Simulation summary

When Ag2AsPN4 [I-4] is calculated with PET-OMAD-S (machine-learned potential), the shear modulus (VRH average) is 55.82 GPa, the polycrystalline Young's modulus (Hill) is 150.2 GPa, the highest Gamma-point phonon wavenumber of the calculated cell is 908.0 cm^-1, the Poisson's ratio from the Hill-averaged bulk and shear moduli is 0.345, the longitudinal acoustic velocity (polycrystalline average) is 5.979 km/s and the shear sound speed (polycrystalline) is 2.904 km/s. When cubic perovskite CsMgCl3 [Pm-3m] is calculated with PET-MAD-S 1.6 (machine-learned potential), the shear modulus (VRH average) is 23.83 GPa, the polycrystalline Young's modulus (Hill) is 58.35 GPa, the C11 is 62.89 GPa, the C12 is 21.50 GPa, the C44 is 26.17 GPa and the Poisson's ratio from the Hill-averaged bulk and shear moduli is 0.225. We ran PET-MAD-S 1.6 (machine-learned potential) on the titanium zinc nitride Ti3ZnN2 [P63/mmc] and found that its shear modulus (VRH average) is 96.75 GPa, its polycrystalline Young's modulus (Hill) is 241.8 GPa, its C11 is 325.5 GPa, its C12 is 96.96 GPa, its C13 is 105.0 GPa and its C33 is 210.5 GPa. When Au5Cu4 [I4/mmm] is calculated with MACE-MPA-0 (machine-learned potential), the shear modulus (VRH average) is 27.80 GPa, the polycrystalline Young's modulus (Hill) is 77.98 GPa, the C11 is 154.2 GPa, the C12 is 118.7 GPa, the C13 is 127.4 GPa and the C33 is 142.2 GPa. We ran DFT-PBEsol on ordered Ba0.5Ca0.5MoO4 [I-4] and found that its shear modulus (VRH average) is 27.23 GPa, its polycrystalline Young's modulus (Hill) is 72.26 GPa, its highest Gamma-point phonon wavenumber of the calculated cell is 891.3 cm^-1, its enthalpy of mixing ΔH_mix from the I41/a end members BaMoO4 and CaMoO4 is 30.79 meV/atom, its Poisson's ratio from the Hill-averaged bulk and shear moduli is 0.327 and its longitudinal acoustic velocity (polycrystalline average) is 4.738 km/s. When the lanthanum iron silicide LaFeSi3 [I4mm] is calculated with PET-OMat-S (machine-learned potential), the shear modulus (VRH average) is 63.32 GPa, the polycrystalline Young's modulus (Hill) is 159.3 GPa, the C11 is 189.9 GPa, the C12 is 63.04 GPa, the C13 is 68.51 GPa and the C33 is 208.0 GPa. We ran SevenNet-0 (machine-learned potential) on BaYNO [P4/mmm] and found that its shear modulus (VRH average) is 44.92 GPa, its polycrystalline Young's modulus (Hill) is 115.4 GPa, its C11 is 180.1 GPa, its C12 is 84.49 GPa, its C13 is 54.49 GPa and its C33 is 102.6 GPa. We ran DFT-PBEsol on BaMg2P2O8 [P-3] and found that its shear modulus (VRH average) is 24.63 GPa, its polycrystalline Young's modulus (Hill) is 66.47 GPa, its C11 is 113.1 GPa, its C12 is 57.66 GPa and its C13 is 54.49 GPa. We ran DFT-PBEsol on Li2SiSe2S [Cc] and found that its shear modulus (VRH average) is 13.77 GPa, its polycrystalline Young's modulus (Hill) is 36.31 GPa, its highest Gamma-point phonon wavenumber of the calculated cell is 540.7 cm^-1, its enthalpy of mixing ΔH_mix from the Cc end members Li2SiSe3 and Li2SiS3 is -2.719 meV/atom, its Poisson's ratio from the Hill-averaged bulk and shear moduli is 0.319 and its longitudinal acoustic velocity (polycrystalline average) is 4.144 km/s. We ran PET-OMAD-S (machine-learned potential) on the copper mercury gallium telluride CuHgGaTe3 [Cm] and found that its shear modulus (VRH average) is 17.20 GPa, its polycrystalline Young's modulus (Hill) is 46.10 GPa, its Poisson's ratio from the Hill-averaged bulk and shear moduli is 0.340, its longitudinal acoustic velocity (polycrystalline average) is 3.239 km/s, its shear sound speed (polycrystalline) is 1.594 km/s and its Debye temperature from elastic constants is 172.8 K. We ran SevenNet-0 (machine-learned potential) on the indium tin fluoride InSnF5 [Immm] and found that its shear modulus (VRH average) is 12.75 GPa, its polycrystalline Young's modulus (Hill) is 33.88 GPa, its Poisson's ratio from the Hill-averaged bulk and shear moduli is 0.328, its longitudinal acoustic velocity (polycrystalline average) is 3.662 km/s, its shear sound speed (polycrystalline) is 1.852 km/s and its Debye temperature from elastic constants is 224.2 K. When ordered CaSi0.5Ge0.5O3 [Fm-3m] is calculated with MACE-MPA-0 (machine-learned potential), the shear modulus (VRH average) is 137.9 GPa, the polycrystalline Young's modulus (Hill) is 329.0 GPa, the C11 is 304.8 GPa, the C12 is 115.7 GPa, the C44 is 177.6 GPa and the Poisson's ratio from the Hill-averaged bulk and shear moduli is 0.193. When Li2BiSbSe4 [P2/m] is calculated with SevenNet-0 (machine-learned potential), the shear modulus (VRH average) is 16.56 GPa, the polycrystalline Young's modulus (Hill) is 43.53 GPa, the Poisson's ratio from the Hill-averaged bulk and shear moduli is 0.314, the longitudinal acoustic velocity (polycrystalline average) is 3.280 km/s, the shear sound speed (polycrystalline) is 1.706 km/s and the Debye temperature from elastic constants is 196.8 K. When NbRhCo4 [F-43m] is calculated with DFT-r2SCAN (remark: doubtful), the shear modulus (VRH average) is 84.74 GPa, the polycrystalline Young's modulus (Hill) is 225.6 GPa, the C11 is 328.2 GPa, the C12 is 170.1 GPa, the C44 is 88.72 GPa and the Poisson's ratio from the Hill-averaged bulk and shear moduli is 0.331. We ran DFT-PBEsol on Hf2TiSiC4 [P3m1] and found that its shear modulus (VRH average) is 47.80 GPa, its polycrystalline Young's modulus (Hill) is 130.9 GPa, its C11 is 245.8 GPa, its C12 is 120.2 GPa and its C13 is 131.3 GPa. We ran SevenNet-0 (machine-learned potential) on Ta2AgPt5 [P4/mmm] and found that its shear modulus (VRH average) is 46.75 GPa, its polycrystalline Young's modulus (Hill) is 132.0 GPa, its C11 is 277.5 GPa, its C12 is 238.1 GPa, its C13 is 220.4 GPa and its C33 is 350.9 GPa. We ran DFT-r2SCAN on wurtzite GaP and found that its shear modulus (VRH average) is 58.14 GPa, its polycrystalline Young's modulus (Hill) is 143.0 GPa, its ΔE relative to the ZB phase is 10.23 meV/atom, its Poisson's ratio from the Hill-averaged bulk and shear moduli is 0.230 and its estimated Vickers hardness (empirical correlation) is 8.778 GPa. As measured, GaP (F-43m) has a shear modulus of 56.5 GPa, a Young's modulus of 140 GPa and a Poisson's ratio of 0.244 (isotropic average of measured elastic constants). As measured, GaP (zinc-blende, F-43m) has a Knoop hardness of 950 kgf/mm². When the Ba-Sr-Pd compound BaSr3Pd [Pm-3m] is calculated with PET-OMat-S (machine-learned potential), the shear modulus (VRH average) is 9.71 GPa, the polycrystalline Young's modulus (Hill) is 24.81 GPa, the C11 is 34.27 GPa, the C12 is 10.80 GPa, the C44 is 8.55 GPa and the Poisson's ratio from the Hill-averaged bulk and shear moduli is 0.278. When BaSr2NiSi2O8 [P-3m1] is calculated with MACE-MPA-0 (machine-learned potential), the shear modulus (VRH average) is 54.33 GPa, the polycrystalline Young's modulus (Hill) is 138.9 GPa, the C11 is 176.2 GPa, the C12 is 77.48 GPa, the C13 is 51.44 GPa and the C33 is 227.9 GPa. When the Y-Zn-In compound Y2ZnIn3 [Cm] is calculated with SevenNet-0 (machine-learned potential), the shear modulus (VRH average) is 10.73 GPa, the polycrystalline Young's modulus (Hill) is 30.36 GPa, the Poisson's ratio from the Hill-averaged bulk and shear moduli is 0.415, the longitudinal acoustic velocity (polycrystalline average) is 3.319 km/s, the shear sound speed (polycrystalline) is 1.264 km/s and the Debye temperature from elastic constants is 147.5 K. We ran PET-OMAD-S (machine-learned potential) on ordered Sc0.875In0.125N [P4/mmm] and found that its shear modulus (VRH average) is 145.1 GPa, its polycrystalline Young's modulus (Hill) is 348.7 GPa, its C11 is 405.2 GPa, its C12 is 82.37 GPa, its C13 is 103.7 GPa and its C33 is 366.2 GPa. When zinc blende Si0.5Ge0.5 [F-43m] (at 3 GPa) is calculated with DFT-PBEsol, the shear modulus (VRH average) is 58.93 GPa, the polycrystalline Young's modulus (Hill) is 146.3 GPa, the C11 is 151.8 GPa, the C12 is 65.38 GPa and the C44 is 72.52 GPa. We ran PET-OMat-S (machine-learned potential) on the lanthanum gold zinc germanide LaAuZn2Ge [Imm2] and found that its shear modulus (VRH average) is 33.98 GPa, its polycrystalline Young's modulus (Hill) is 89.30 GPa, its Poisson's ratio from the Hill-averaged bulk and shear moduli is 0.314, its longitudinal acoustic velocity (polycrystalline average) is 3.780 km/s, its shear sound speed (polycrystalline) is 1.968 km/s and its Debye temperature from elastic constants is 239.9 K. We ran MACE-MPA-0 (machine-learned potential) on CsKLi2S2 [P4mm] and found that its shear modulus (VRH average) is 15.36 GPa, its polycrystalline Young's modulus (Hill) is 38.02 GPa, its C11 is 54.64 GPa, its C12 is 8.49 GPa, its C13 is 16.15 GPa and its C33 is 30.90 GPa.